DFT results

formula  space group  system  expt.  method  mean atomic volume [Å^3/atom]
GeSi2  Cm  -2% uniaxial strain along [100]  -  DFT (PBEsol)  20.7
V2In3As3  R32  -  -  PET-OMat-S (machine-learned potential)  20.3
NaAgSe  P4/nmm  -  -  WC  21.3
GeBi2Te4  I-4m2  -  GeBi2Te4 (R-3m): volume 29.61 Å³/atom (diffraction)  PET-MAD-S 1.6 (machine-learned potential)  33.7